Computed values

According to r2SCAN+D3(BJ), C22F14 (P21/c) (-3% biaxial strain in the (010) plane) has an average volume per atom of 10.5 A^3/atom. Experimentally, unstrained C22F14 (P21/c) has a volume of 11.07 Å³/atom (173 K, diffraction).
At the r²SCAN level, ordered TlBr₀.₈I₀.₂ (C2/m) (+3% biaxial strain in the (001) plane) shows an average volume per atom of 39.2 A^3/atom.
According to r²SCAN, Ga2AlSb2P (Imm2) has an average volume per atom of 25.8 A^3/atom.
According to GGA-PBEsol, Mn2AlB2 MAB phase (Cmmm) (+1.2% biaxial strain in the (100) plane) has an average volume per atom of 9.0 A^3/atom. Experiment gives unstrained Mn2AlB2 (Cmmm) a volume of 9.35 Å³/atom (diffraction).
At the GGA-PBEsol level, SrPtAs₂ (Cmcm) shows an average volume per atom of 21.6 A^3/atom.
According to optB88-vdW, RbAg₂PS₄ (I4̄2m) has an average volume per atom of 23.7 A^3/atom.
According to r²SCAN, MgMn₂Hg₂Te₅ (Cm) has an average volume per atom of 33.7 A^3/atom.
At the r2SCAN+D3(BJ) level, C₃H₃IN₂O₃ (P2₁/m) (at 1.5 GPa) shows an average volume per atom of 11.6 A^3/atom.